Simulation summary

Task: estimate the r2SCAN meta-GGA result for ZrTa3C4 (P21/m).
Answer: mean density of states in a window of roughly ±0.4 eV centred on E_F 0.277 states/eV per atom

Q: What does r2SCAN meta-GGA give for a (100)-oriented PdPtSn8 surface (C222, no. 21) (film thickness 6.4 Å)?
A: The workfunction is 4.21 eV.

Task: estimate the DFT (PBEsol) result for LuScSiGeO7 (P1, no. 1).
Answer: mean atomic volume 12.4 Å³ per atom

Q: What does PBE+D3(BJ) give for the (0001) surface of hcp Ag (P63/mmc) (11.7 Å film) (remark: doubtful: the k-mesh, or the interpolation on it, may be too coarse)?
A: The workfunction is 4.46 eV.
Experiment gives Ag (Fm-3m) a work function of 4.52 eV.

Task: estimate the MACE-MPA-0 (machine-learned potential) result for a Cu_Mg center in MgAl2TiO6 (P-3m1, no. 164) (1 out of 4).
Answer: substitution energy 4.82 eV

Task: estimate the r2SCAN+rVV10 result for an isolated sheet of Sc3SbTe6.
Answer: ionization potential (IP) 5.80 eV

Task: estimate the r2SCAN meta-GGA result for a Cu_Al[0] center in TiCu6Al (Pmm2, no. 25) (32-atom cell, chemical potentials of the pure elements) (remark: doubtful: it includes the strain energy of another functional's geometry).
Answer: formation enthalpy 0.98 eV

Task: estimate the PBE+D3(BJ) result for a (11-20)-oriented NaLiCl2 surface (R-3m, no. 166) (film thickness 5.6 Å).
Answer: ionization potential (IP) 6.18 eV

Q: What does AM05 give for a (110)-oriented tetragonal GeO2 surface (film thickness 9.4 Å) (remark: doubtful: it includes the strain energy of another functional's geometry)?
A: The surface formation energy is 1.03 J/m^2.

Task: estimate the MACE-MPA-0 (machine-learned potential) result for a (11-20)-oriented TaCu surface (R-3m, no. 166) (film thickness 9.7 Å).
Answer: surface formation energy 1.83 J/m^2

Task: estimate the PBE+D3(BJ) result for a V_Hf[0] center (site 2 of 2) in Hf2N2ClBr (R3m, no. 160) (24-atom simulation cell).
Answer: average nearest-neighbor outward relaxation at the defect site 0.145 Å and largest host-atom relaxation distance 0.168 Å

Q: What does DFT-LDA give for a film with its surfaces parallel to the (10-10) planes of Re3Co (thickness ≈ 9 Å)?
A: The workfunction is 5.00 eV.

Task: estimate the DFT-LDA result for a sheet of Ga3SeS2 (C2/m) (1 layer).
Answer: theoretical minimum vertical band gap 2.088 eV

Task: estimate the r2SCAN+SOC result for a Ti_Nb center in Nb2CN (R-3m, no. 166) (dopant: Ti, 7.14%).
Answer: mean density of states in a window of roughly ±0.4 eV centred on E_F 0.309 states/eV per atom

Task: estimate the PET-OMAD-S (machine-learned potential) result for a V_Te[0] center (site 3 of 4) in WMo3Te8 (Imm2, no. 44) (24-atom cell, chemical potentials of the pure elements) (remark: doubtful: it includes the strain energy of another functional's geometry).
Answer: formation enthalpy 3.09 eV

Task: estimate the MACE-MPA-0 (machine-learned potential) result for a Sn_Ge[0] center in Sn3Ge3N8 (R-3m, no. 166) (28-atom cell, chemical potentials of the pure elements).
Answer: formation enthalpy 0.45 eV

Q: What does DFT-LDA give for an isolated sheet of TiSn2SSe5 (Cm, no. 8) (2-layer) (remark: doubtful)?
A: The workfunction is 5.91 eV.

Task: estimate the PBE+D3(BJ) result for an isolated sheet of InTe (P6_3/mmc, no. 194) (1L).
Answer: theoretical energy band gap 1.66 eV
In experiments on InTe (P63/mmc), the band gap is 1.8 eV (film, 2 layers, scanning tunnelling spectroscopy).

Task: estimate the PBE+rVV10L result for the (001) surface of bcc Fe (Im-3m) (9.9 Å film).
Answer: total magnetic moment per atom 2.56 μB/atom

Task: estimate the r2SCAN meta-GGA result for the (111) surface of L12 Fe3Pt (Pm-3m) (8.6 Å film).
Answer: total magnetic moment per atom 2.37 μB/atom

Task: estimate the DFT (PBE) result for the (100) surface of LaIrGe3 (I4mm) (4.5 Å film).
Answer: average nearest-neighbor distance ⟨d_NN⟩ 2.629 Å, height difference between the highest and lowest nuclei in the film 3.023 Å and shortest interatomic contact 2.477 Å

Q: What does DFT (PBE) give for a (111)-oriented AgSn2 surface (Fm-3m, no. 225) (film thickness 3.9 Å)?
A: The average nearest-neighbor distance ⟨d_NN⟩ is 2.903 Å, the height difference between the highest and lowest nuclei in the film is 1.717 Å and the shortest interatomic contact is 2.903 Å.

Task: estimate the Buckingham (force field) result for a (001)-oriented bronze-phase TiO2 surface (film thickness 18.8 Å).
Answer: surface formation energy 1.04 J/m^2
Measurements on TiO2 (rutile, P42/mnm) find a mean surface energy of 2.2 J/m² (surface enthalpy).

Task: estimate the DFT (PBE) result for an isolated sheet of VCrBr6.
Answer: theoretical energy band gap 0.00 eV